Computed values

LaRhGa, (10-10)-oriented slab, thickness ≈ 12 Å, indices referred to the ordered cell, Y substituted for the outermost La / DFT-PBEsol / mean distance to the nearest neighbour: 2.686 Å / height between the outermost atoms: 10.62 Å / distance from a replaced site to the nearest atom of the rest of the film: 2.709 Å
monoclinic Sc3Cu7Zn2 (C2/m), neutral Cu vacancy (V_Cu) (7-fold site), 36 atoms per supercell / hybrid DFT (HSE06) / density of states within about 0.4 eV of the Fermi level: 0.501 states/eV per atom
hexagonal YPd6Sb4 (P-6m2) / r²SCAN+SOC / density of states within about 0.4 eV of the Fermi level: 0.426 states/eV per atom
Ti2RuRh (Fm-3m), (110) surface, 8.6 Å film / hybrid DFT (HSE06) (remark: doubtful: it includes the strain energy of another functional's geometry) / surface energy: 2.1 J/m2
tetragonal FrK2CrO4(100) (I-42m), 15.9 Å thin film / DFT (r2SCAN) / electron affinity: 2.5 eV
orthorhombic RuIrO4 (Cmmm), neutral Ru antisite on the Ir site (Ru_Ir), 24 atoms per supercell / optB88-vdW / density of states within about 0.4 eV of the Fermi level: 0.514 states/eV per atom
orthorhombic K2SiP2 (Ibam) / DFT (r2SCAN) / lattice constant a: 6.868 Å / lattice constant b: 12.98 Å / lattice constant c: 6.092 Å / density: 2.058 g/cm³ / mean distance to the nearest neighbour: 2.696 Å / mean distance from P to its 2 nearest neighbours: 2.268 Å; vs experiment: a = 6.867 Å (quoted from Eisenmann and Somer, on the paper's own axes)
tetragonal YScCu(110) (I4mm), 11.7 Å thin film / DFT-PBEsol / density of states within about 0.2 eV of the Fermi level: 1.433 states/eV per atom
cubic Fr2CuF6 (Fm-3m) / DFT (r2SCAN) / spin polarisation near the Fermi level: 99.74 % / largest spin moment on one atom: 0.623 μB
2H-SnS2 (P-3m1) / rVV10 / hole mass (harmonic mean over directions): 0.639 m_e
monoclinic ordered Sn0.125Si0.875C (C2), neutral C vacancy (V_C) (site 3 of 4), 48 atoms per supercell / hybrid DFT (HSE06) (remark: doubtful: the run may have ended in a false, metastable or unconverged electronic or spin state) / computed widest gap near the Fermi level: 1.435 eV / computed gap between filled and empty levels: 0.685 eV / net spin moment of the cell: 2 μB / largest spin moment on one atom: 0.147 μB
ThSi2-type YSi2 (I41/amd), (110) surface, 8.3 Å film / PET-OMAD-S (machine-learned potential) / surface energy: 0.9 J/m2